How well do first-principles methods describe C4H11AuBIN2 (P-1)?

Volume. Calculations give 11.38 Å³/atom with r²SCAN+rVV10. Measurements give 11.97 Å³/atom (120 K, diffraction).